Task: estimate the r2SCAN result for TlCoCrSe3 (space group P21/m).
Answer: mean atomic volume 24 Å³/atom

Task: estimate the r2SCAN+rVV10 result for RuS3Cl8 (space group P-1).
Answer: mean atomic volume 24 Å³/atom

Task: estimate the r2SCAN result for CaZr2S4 (space group Cmcm).
Answer: mean atomic volume 21 Å³/atom

Task: estimate the r2SCAN+rVV10 result for Rb3AuTe2 (space group R-3c).
Answer: mean atomic volume 45 Å³/atom

Q: What does r2SCAN give for Pt2CuAl (space group P4/mmm)?
A: The mean atomic volume is 14 Å³/atom.

Task: estimate the r2SCAN+rVV10 result for Pb3GeSe4 (space group R3m).
Answer: mean atomic volume 28 Å³/atom

Task: estimate the r2SCAN result for Li4AgCu3F12 (space group Im-3).
Answer: mean atomic volume 10 Å³/atom

Q: What does r2SCAN+U+rVV10 give for PbHgMn2Cl8 (space group P2/m)?
A: The mean atomic volume is 25 Å³/atom.

Q: What does r2SCAN+rVV10 give for CsNaTl2Cl4 (space group Imma)?
A: The mean atomic volume is 32 Å³/atom.

Q: What does r2SCAN give for Ca2YIn9 (space group P4/mmm)?
A: The mean atomic volume is 25 Å³/atom.

Task: estimate the r2SCAN+U result for CoInF6 (space group P-1).
Answer: mean atomic volume 13 Å³/atom

Q: What does r2SCAN give for Ni2TiSn (space group P63/mmc)?
A: The mean atomic volume is 15 Å³/atom.
As measured, Ni2TiSn (Fm-3m) has a volume of 14.11 Å³/atom (diffraction).

Task: estimate the r2SCAN result for ZrAgZn (space group P-6m2).
Answer: mean atomic volume 18 Å³/atom

Task: estimate the r2SCAN result for Mg2Pd2In3 (space group C2/m).
Answer: mean atomic volume 20 Å³/atom

Q: What does r2SCAN give for Zr2Ta3Mo (space group R-3m)?
A: The mean atomic volume is 20 Å³/atom.

Q: What does r2SCAN give for Zr3TaCr8 (space group R3m)?
A: The mean atomic volume is 15 Å³/atom.